First-principles data

## InSbS4 in P2/m, -0.5% uniaxial strain along [010]
HSE06+D3 results
calculated energy band gap: 1.2 eV

## IrAl₃ in P2/c
OFR2 results
D(E) averaged from about 0.2 eV below to about 0.2 eV above E_F: 0.287 states/eV per atom

## ScSnO₂ in R3̄m
SevenNet-0 (machine-learned potential) results
enthalpy of formation: -2.4 eV per atom

## Sc₃AlPb in Pm3̄m
LDA results
D(E) averaged from about 0.2 eV below to about 0.2 eV above E_F: 0.437 states/eV per atom
Voigt–Reuss–Hill shear modulus: 32.01 GPa
E_VRH: 80.22 GPa
elastic modulus C11: 154.9 GPa
elastic modulus C12: 3.74 GPa
elastic modulus C44: 16.44 GPa

## La₂IrPd in Amm2
HSE06 results
D(E) averaged from about 0.2 eV below to about 0.2 eV above E_F: 0.504 states/eV per atom
mean magnitude of the group velocity on the Fermi surface: 5.535 10⁵ m/s

## Al (aluminium) in I4/mmm
PBEsol results
remark: doubtful: the cell is unstable against strain in DFT
elastic modulus C11: 36.07 GPa
elastic modulus C12: 114.7 GPa
elastic modulus C13: 65.46 GPa
elastic modulus C33: 124.2 GPa
elastic modulus C44: 34.68 GPa

## Cd₂Zn₂S₃Te in R3m, -1% (0001) biaxial strain
HISS+SOC results
volume per atom: 24 Å³ per atom

## ZnZrF₆ (zinc fluorozirconate) in R3̄, -1.6% strain applied along the [0001] axis
ωB97X results
calculated minimum direct band gap: 14.16 eV

## RuAl₂ in I4/mmm, +2.25% strain applied along the [001] axis
N12 results
remark: without LO-TO splitting
ω_max(Γ): 434 cm⁻¹

## LaPdZn2Si in I4mm
optB88-vdW results
D(E) averaged from about 0.2 eV below to about 0.2 eV above E_F: 0.401 states/eV per atom

## Rb₂Li₂SeTe in P4mm, fixed K₂Li₂SeTe cell
MS-PBEl results
calculated minimum direct band gap: 3.146 eV

## La₂Cr₂O₃Te₂ in I4/mmm
PET-OMat-S (machine-learned potential) results
remark: not the ground state; without LO-TO splitting
ω_max(Γ): 419 cm⁻¹

## Pd₃Ag in C2/m
r2SCAN results
volume per atom: 15 Å³ per atom

## Sr2GaSi in C2
HSE06 results
D(E) averaged from about 0.4 eV below to about 0.4 eV above E_F: 0.329 states/eV per atom

## Mo₂TiSi₃ in Amm2
r2SCAN results
D(E) averaged from about 0.2 eV below to about 0.2 eV above E_F: 0.138 states/eV per atom

## YNbO4 in Cmmm
HSE06 results
volume per atom: 13 Å³ per atom
experimental value: YNbO4 (C2/c): volume 12.22 Å³/atom (diffraction)

## Cu₂GeS₃ (copper germanium sulphide) in Imm2, -1.2% strain applied along the [001] axis
CHGNet 0.3.0 (machine-learned potential) results
lowest zone-center optical phonon frequency (negative if imaginary): 54.65 cm⁻¹

## NiPdAu₂Sb₈ in I4/mmm
r2SCAN results
remark: without LO-TO splitting
ω_max(Γ): 138 cm⁻¹

## HfTa₃Rh₄ in Cm, (001)-plane biaxial strain: +1.6%, cell clamped out of plane
PBEsol results
average nearest-neighbor distance ⟨d_NN⟩: 2.627 Å
shortest bond length from Rh to its first coordination sphere: 2.608 Å
longest Rh–X distance (X = first-shell neighbor): 3.273 Å

## SnPbGe₂ in Pmc2₁
MACE-MPA-0 (machine-learned potential) results
volume per atom: 30 Å³ per atom

## BiRhCl₆ in C2
PET-MAD-S 1.6+D3(BJ) (machine-learned potential) results
volume per atom: 26 Å³ per atom

## rock-salt indium(II) selenide, +2% strain applied along the [001] axis
PET-OMAD-S (machine-learned potential) results
strain energy: 1.777 meV per atom
uniaxial tensile stress (negative in compression): 1.117 GPa

## Zr₂Ag₃ in P4/nmm, (100)-plane biaxial strain: +2%, cell clamped out of plane
PET-MAD-S 1.6 (machine-learned potential) results
lowest zone-center optical phonon frequency (negative if imaginary): 47.38 cm⁻¹

## Mg₂TaN₃ in C2/c
r2SCAN results
harmonic average of the effective mass of holes over crystal directions: 0.615 mₑ

## Ta₄Cu in Fmmm
PBEsol results
Debye temperature from elastic constants: 245.0 K

## Mg2In2O5 in R3m, -1.5% uniaxial strain along [0001]
PBEsol results
lowest zone-center optical phonon frequency (negative if imaginary): 63.56 cm⁻¹
mean high-frequency relative permittivity: 4.114
directionally averaged long-wavelength refractive index: 2.028
extraordinary minus ordinary refractive index: -0.061

## SrCaMgTeO6 in Cm
LDA results
remark: doubtful: it includes the strain energy of another functional's geometry
ΔE_mix vs. C2/m Sr₂MgTeO₆ and C2/m Ca₂MgTeO₆: 9.148 meV per atom

## Nb5Cr in Cmmm
PET-OMat-S (machine-learned potential) results
Voigt–Reuss–Hill shear modulus: 23.69 GPa
E_VRH: 68.08 GPa
maximum zone-centre phonon frequency ω_max of the modelled cell: 243.5 cm⁻¹
VRH Poisson's ratio: 0.437
polycrystalline longitudinal sound velocity: 5.042 km/s
S-wave velocity of the polycrystalline material: 1.691 km/s

## Y₂Sc₄In₂PN in I4/mmm
SevenNet-l3i5 (machine-learned potential) results
volume per atom: 22 Å³ per atom

## HfNbZnC in P3̄m1
r²SCAN+SOC results
enthalpy of formation: -0.5 eV per atom

## CoPS in Pmn21, +2% uniaxial strain along [100]
PET-OMat-S (machine-learned potential) results
remark: without LO-TO splitting
ω_max(Γ): 442 cm⁻¹

## TaNb₅N₆ in P6̄
PBEsol results
enthalpy of formation: -1.3 eV per atom